Computed values

## beta-InSe, +2.4% [1-100]/[11-20] shear strain
GW (G₀W₀@PBE) results
calculated smallest direct gap: 1.214 eV
measured: unstrained InSe (P63/mmc): band gap 1.27 eV (300 K, optical absorption)

## hexagonal TaNb2MoS8 [P-6m2], +3% [1-100] uniaxial strain
MS-B86bl results
mean density of states in a window of roughly ±0.4 eV centred on EF: 0.514 states/eV per atom

## hexagonal La6FeBi2 [P-62m], fixed Y6FeBi2 cell
GGA-PBEsol results
average nearest-neighbor distance ⟨dNN⟩: 3.037 Å
first-shell ⟨d⟩ at the La site: 3.338 Å

## monoclinic La4N2O3 [C2/m]
GGA-PBEsol results
volume per atom: 18.8 Å^3/atom

## cubic Ag3SO4F [P-43m]
GGA-PBEsol results
lowest optical-branch frequency at the BZ center (negative for an imaginary mode): 30.84 cm^-1
ε∞ (isotropic average): 3.933
orientationally averaged refractive index in the long-wavelength limit: 1.983
extraordinary minus ordinary refractive index: 0.000

## Sr2TaNbO7 [Amm2]
r2SCAN meta-GGA results
calculated smallest direct gap: 3.069 eV

## tetragonal Pt6GaGe [I-42m], +1.6% equibiaxial strain in (001)
PBEsol+SOC results
mean density of states in a window of roughly ±0.2 eV centred on EF: 0.548 states/eV per atom

## orthorhombic ScMnIr [Imma]
r2SCAN meta-GGA results
net spin moment: 0.00 μ_B/atom